| Compound | Symmetry | Case | Theory | Remark | Result | expt. |
|---|---|---|---|---|---|---|
| cubic TlO$_4$Cl | F$\bar{4}$3m | - | SevenNet-l3i5 (machine-learned potential) | - | mean atomic volume 20 A^3/atom | volume 18.36 Å³/atom (diffraction) |
| Zn3InGaO6 | R3m | +2% uniaxial strain along [0001] | MACE-MPA-0 (machine-learned potential) | - | E(ε) − E(0) 2.551 meV per atom; uniaxial tensile stress (negative in compression) 3.347 GPa | - |
| orthorhombic ordered AlP$_{0.25}$As$_{0.75}$ | Amm2 | - | DFT-PBE | - | directional harmonic mean hole mass ⟨1/m$_h$*⟩⁻¹ 0.250 mₑ; G$_{VRH}$ 41.61 GPa; modulus of elasticity (Hill average) 104.4 GPa; VRH Poisson's ratio 0.254; estimated Vickers hardness (empirical correlation) 6.282 GPa | - |
| monoclinic ordered Mg$_{0.5}$Zn$_{0.5}$O | Cm | Cm site ordering, fraction of unlike pairs = 54% | MACE-MPA-0+D3(BJ) (machine-learned potential) | - | heat of formation -2.2 eV per atom | - |
| tetragonal Sc$_2$O$_3$ | P4$_2$/mcm | - | DFT (LDA) | - | mean atomic volume 12 A^3/atom | Sc2O3 (Ia-3): volume 11.80 Å³/atom (diffraction) |
| orthorhombic BaSrHfSnO$_6$ | Pmmm | - | DFT-r2SCAN | - | a 4.134 Å; b lattice parameter 5.811 Å; c 5.825 Å; mass per unit volume 7.335 g/cm³; avg. NN distance r$_{NN}$ 2.224 Å | - |
| tetragonal FeTe | - | - | DFT (LDA) | doubtful: it includes the strain energy of another functional's geometry | heat of formation 0.0 eV per atom | - |
| rhombohedral H$_2$TaNbO$_6$ | R3 | - | PBE+U | - | mean atomic volume 9 A^3/atom | - |